compound, space group, theory, E_form [eV/atom], measured
Mn2GeO4, #82, r²SCAN+U, -1.9, -
Ba3B2, #63, DFT-r2SCAN, -0.1, -
Ni2Zr(CN2)N2, #166, r²SCAN+rVV10, -0.3, -
Sn2(PO4)Cl, Ama2, r²SCAN+rVV10, -1.9, -
Co2FeAl, P4/mmm, DFT-r2SCAN, -0.4, "Co2FeAl (alloy, Pm-3m): formation enthalpy -90 kJ/mol (298 K, high-temperature direct synthesis calorimetry)"
Ti2TcO6, P2/m, DFT-r2SCAN, -2.8, -
LaMnRhO4, #4, r²SCAN+U, -2.3, -
Ga2B, P-1, DFT-r2SCAN, 0.1, -
Mg14AlCr3O6(CO3)14, #146, DFT-r2SCAN, -2.2, -
Cs5KAsI3, #12, r²SCAN+rVV10, -1.2, -
TiIn2C, #63, DFT-r2SCAN, -0.3, -
CuNi4Se5, #15, r²SCAN+rVV10, -0.3, -